Within LAK, rhombohedral bismuth ferrite is found to have an elastic constant C33 of 141 GPa, an elastic constant C44 of 21.8 GPa and an elastic constant C66 of 55.8 GPa. When BiFeO3 (R3c) is measured, the C44 is 40 GPa (by acoustic pump-probe spectroscopy, on a single crystal).

Tb3Fe5O12 in Ia-3d was studied in B3LYP, where its elastic constant C33 equals 260 GPa, its elastic constant C44 equals 77.1 GPa and its elastic constant C66 equals 77.1 GPa.

gadolinium orthoferrite (GdFeO₃) was studied in DFT-r2SCAN, where its elastic constant C33 equals 296 GPa, its elastic constant C44 equals 90.2 GPa and its elastic constant C66 equals 114 GPa.

Within DFT (LDA), cubic scandium oxide is found to have an elastic constant C33 of 298 GPa, an elastic constant C44 of 94.5 GPa and an elastic constant C66 of 94.5 GPa.